PW91 predicts that AuCu3-type ScIn3 (space group Pm-3m) has a volume of 23 Å³/atom. Experiment gives it a volume of 22.18 Å³/atom (diffraction).
r2SCAN predicts that CNTaW (space group Cm, no. 8) (remark: doubtful: it includes the strain energy of another functional's geometry) has a formation energy of -0.7 eV/atom.
LDA gives BiBrGa2 (space group P-6m2, no. 187) (remark: doubtful: it includes the strain energy of another functional's geometry) a formation energy of -0.2 eV/atom.
PBE predicts that ZrMoN2 (space group R-3m) has a formation energy of -0.9 eV/atom.
HSEsol gives a freestanding sheet of Br4LaNd a largest spin moment on one atom of 3.512 μB.
r2SCAN0 predicts that Sc2InAlN4 (space group Pmmm) (+0.75% biaxial strain in the (001) plane) has a calculated smallest direct gap of 3.047 eV.
PBEsol predicts that PbSnTe2 (space group P4/mmm, no. 123) (ε_[100] = -0.75%, uniaxial) has a volume of 32 Å³/atom.
PBEsol gives AuIn (space group Cmmm, no. 65) (remark: doubtful: it includes the strain energy of another functional's geometry) an energy relative to the P4/mmm structure of -11.41 meV/atom.